{"formula": "hcp Sr", "xc": "r²SCAN", "aggregate shear-wave velocity VS [km s⁻¹]": 1.611, "Debye temperature (elastic) [K]": 138.7, "experiment": "Sr (Fm-3m): transverse speed of sound 1520 m/s; Sr (fcc, Fm-3m): Debye temperature 147 K"}
{"formula": "Co2Fe3", "sg": "I4/mmm, tetragonal", "case": "+1.5% biaxial strain parallel to (001)", "xc": "PET-OMat-S (machine-learned potential)", "strain energy [meV/atom]": 3.860, "direction-averaged in-plane stress σip (positive for tension) [GPa]": 3.570}
{"formula": "AlAs2B", "sg": "R3m, rhombohedral", "case": "+3.6% [1-100] uniaxial strain, lateral dimensions fixed", "xc": "PET-MAD-S 1.6 (machine-learned potential)", "strain energy [meV/atom]": 11.38, "stress along the uniaxial loading direction (positive for tension) [GPa]": 5.326}
{"formula": "Ti2W3", "sg": "C2/m, monoclinic", "xc": "PET-OMat-S (machine-learned potential)", "heat of formation [eV atom⁻¹]": 0.0}
{"formula": "Cs2SnCl6", "sg": "Fm-3m", "case": "at 1 GPa", "xc": "GGA-PBEsol", "average volume per atom [Å³ per atom]": 29, "experiment": "Cs2SnCl6 (Fm-3m) at ambient pressure: volume 30.97 Å³/atom (diffraction)"}
{"formula": "LaNbO6Sn2", "sg": "C2/m, monoclinic", "xc": "SCAN", "remark": "doubtful: it includes the strain energy of another functional's geometry", "heat of formation [eV atom⁻¹]": -2.4}
{"formula": "hexagonal WC", "sg": "P-6m2", "xc": "DFT-LDA", "DOS near EF (about ±0.2 eV) [states/eV per atom]": 0.151, "mean magnitude of the group velocity on the Fermi surface [10⁵ m/s]": 5.181}
{"formula": "HfNbV2O8", "sg": "C2/m", "case": "spins alternating (110) planes", "xc": "DFT-LDA", "highest spin magnetic moment among all atomic sites [Bohr magnetons]": 1.118, "energy relative to the ferromagnetically initialized configuration [meV per V atom]": 92.55}
{"formula": "MgZnO2", "sg": "P3m1", "case": "-0.8% uniaxial strain along [0001]", "xc": "GGA-PBE", "a-axis length [Å]": 3.308, "length of lattice vector c [Å]": 5.166, "crystallographic density Dx [g/cm3]": 4.127, "average nearest-neighbour interatomic distance [Å]": 1.994, "minimum first-shell distance around Mg [Å]": 1.985, "longest Mg–X distance (X = first-shell neighbor) [Å]": 2.001}
{"formula": "In3SSeTe", "sg": "Cm, monoclinic", "xc": "PBE+D3(BJ)", "min. optical phonon freq. at Γ (imag. as negative) [1/cm]": 35.52}
{"formula": "vacancy-ordered double perovskite Br6Cs2Pt", "sg": "Fm-3m, cubic", "xc": "HSE06@PBE", "calculated bandgap energy [eV]": 2.4, "experiment": "optical gap 1.88 eV (powder)"}
{"formula": "S2Se2TiW", "sg": "P-6m2, hexagonal", "xc": "r²SCAN", "remark": "doubtful: it includes the strain energy of another functional's geometry", "heat of formation [eV atom⁻¹]": -1.0}
{"formula": "Ni6GaAl", "sg": "P4/mmm", "case": "-1% biaxial strain in the (001) plane", "xc": "GGA-PBEsol", "DOS near EF (about ±0.2 eV) [states/eV per atom]": 0.915, "spin polarization near the Fermi level [%]": -39.52, "highest spin magnetic moment among all atomic sites [Bohr magnetons]": 0.246, "strain energy [meV/atom]": 1.727, "direction-averaged in-plane stress σip (positive for tension) [GPa]": -2.313}
{"formula": "NiO6Ti2Zn", "sg": "R3, rhombohedral", "xc": "GGA-PBEsol", "remark": "doubtful", "CBM effective mass [m_0]": 2.85}
{"formula": "t-Te", "xc": "vdW-DF-C09", "remark": "without LO-TO splitting", "highest Γ-point phonon frequency [1/cm]": 116, "experiment": "highest zone-centre phonon 144 cm⁻¹ (crystalline tellurium (helical chains), Raman spectroscopy)"}
{"formula": "CaO3Zr", "sg": "P3m1, trigonal", "case": "+2% biaxial strain parallel to (0001)", "xc": "rigid-ion Morse (force field)", "remark": "without LO-TO splitting", "highest Γ-point phonon frequency [1/cm]": 687}